Relaxed structures from a DFT study of Ge on Si's site in Si2ON2 (Cmc21)

They can include metastable forms and reference structures, such as a clean host or a free molecule. Learned potentials proposed many of the starting structures, and made any amorphous part.

A periodic cell (GeN32O16Si31, charge -4), relaxed in r2SCAN with forces of up to 0.20 eV/Å left:
80
Lattice="8.8846 -5.5009 0 -8.8846 -5.5009 0 0 -5.5009 -9.712" pbc="T T T"
Si -2.876 -13.035 -9.709
Si 3.021 -12.882 -9.707
Si -1.652 -10.215 -9.706
Si 2.773 -7.294 -9.708
O -4.459 -12.689 -9.512
O -0.062 -9.912 -9.496
N -2.412 -14.53 -8.976
N -1.975 -11.745 -8.966
N -7.071 -11.597 -9.041
N 1.998 -11.644 -8.974
N -2.594 -8.978 -8.964
N 2.404 -8.859 -8.996
N -1.886 -6.316 -8.966
N -5.683 -8.789 -8.893
O -0.118 -5.043 -7.783
Si 1.288 -6.081 -7.408
Si -1.539 -11.877 -7.306
Si 1.635 -11.805 -7.306
Si 6.009 -9.158 -7.321
Si -5.831 -9.039 -7.289
Si 2.814 -8.944 -7.326
Si -1.321 -6.248 -7.319
O 4.398 -9.329 -7.169
Si -2.837 -9.057 -7.247
O 0.047 -12.159 -7.086
O -4.329 -9.419 -6.703
O 0.047 -7.044 -6.733
N -2.454 -13.135 -6.555
N -1.882 -10.353 -6.57
N 1.937 -10.256 -6.566
N -2.438 -7.556 -6.556
N 2.526 -7.432 -6.615
N 2.556 -13.015 -6.522
N -6.816 -10.249 -6.512
N 6.703 -10.434 -6.437
Si 2.852 -7.352 -4.961
Si -1.564 -10.205 -4.888
Si 1.59 -10.12 -4.886
Si 6.011 -7.47 -4.898
Si -6.005 -7.385 -4.864
Si -2.846 -7.448 -4.913
Si -1.62 -4.726 -4.868
Si 1.587 -4.629 -4.905
O 4.453 -7.104 -4.656
O -0.028 -4.389 -4.7
O -0.001 -9.874 -4.618
O -4.418 -7.124 -4.589
N -1.952 -11.727 -4.161
N 2.479 -8.846 -4.157
N 1.972 -11.633 -4.148
N -2.493 -8.969 -4.126
N 6.377 -8.964 -4.099
N -6.461 -8.862 -4.087
N -1.949 -6.227 -4.074
N 1.981 -6.118 -4.104
Si -2.892 -9.145 -2.455
Si 7.279 -6.39 -2.478
Si -7.351 -6.243 -2.465
Si 2.79 -9.039 -2.449
Si -1.578 -6.382 -2.418
Si 1.605 -6.29 -2.436
Si -2.919 -3.628 -2.441
Si 2.816 -3.494 -2.425
O -0.025 -12.223 -2.333
O 4.383 -9.417 -2.259
O -4.493 -9.338 -2.239
O 0.016 -6.615 -2.202
N 1.765 -10.216 -1.843
N -2.078 -10.437 -1.727
N -2.458 -7.654 -1.672
N 6.428 -7.666 -1.696
N -6.41 -7.479 -1.698
N 2.53 -7.511 -1.684
N -2.026 -4.889 -1.667
N 1.907 -4.758 -1.681
Ge 0.93 -9.765 -0.032
O 4.535 -6.732 -0.049
Si 7.491 -4.834 -0.045
Si 1.547 -4.647 0
Si -2.881 -1.919 -0.024
